We ran r²SCAN+SOC on Cu3MgPd2 (space group P4/mmm, tetragonal) and found that its heat of formation is -0.15 eV atom⁻¹.
We ran DFT (LDA) on Sn4Rh4CaSr (space group Cmmm, orthorhombic) (+3% uniaxial strain along [001]) and found that its density of states within about 0.2 eV of the Fermi energy is 0.522 states/eV per atom.
When ZnAu2Hf (space group P4/mmm, tetragonal) is calculated with MACE-MPA-0 (machine-learned potential) (remark: without LO-TO splitting), the maximum zone-center phonon frequency (no LO-TO splitting) is 140 1/cm.
We ran DFT-HSE06 on Ca2AsI (space group R3m) (remark: doubtful: it includes the strain energy of another functional's geometry) and found that its heat of formation is -1.54 eV atom⁻¹.
When AgLi5 (space group P-62m, hexagonal) is calculated with MACE-MPA-0 (machine-learned potential), the lowest optical phonon frequency at Γ (imaginary shown as negative) is 117.1 1/cm.
When CaMgSe2 (space group P4/mmm) is calculated with DFT-PBEsol, the average volume per atom is 22.9 A^3/atom.
We ran r²SCAN+rVV10+SOC on Bi2InTlS4 (space group R-3m, rhombohedral) (1 + 1 superlattice) and found that its heat of formation is -0.43 eV atom⁻¹.
When PbSnZn2Mg2O8 (space group C2/m, monoclinic) is calculated with DFT-r2SCAN, the heat of formation is -1.93 eV atom⁻¹.
We ran rev-vdW-DF2 on SnPtCa2 (space group P4/mmm, tetragonal) (remark: doubtful: it includes the strain energy of another functional's geometry) and found that its heat of formation is -0.81 eV atom⁻¹.
When Nb2C (space group P-3m1, trigonal) is calculated with SevenNet-0 (machine-learned potential), the lowest optical phonon frequency at Γ (imaginary shown as negative) is 166.6 1/cm.
In experiments on unstrained MgSiN2 (wurtzite-derived orthorhombic, Pna21), the highest zone-centre phonon is 1026 cm⁻¹ (powder, Raman). When orthorhombic MgSiN2 (space group Pna21, orthorhombic) (+0.8% biaxial strain in the (001) plane) is calculated with DFT-r2SCAN (remark: without LO-TO splitting), the maximum zone-center phonon frequency (no LO-TO splitting) is 963 1/cm.
We ran DFT-r2SCAN on AgScSe2 (space group P-421m, tetragonal) and found that its average volume per atom is 22.0 A^3/atom.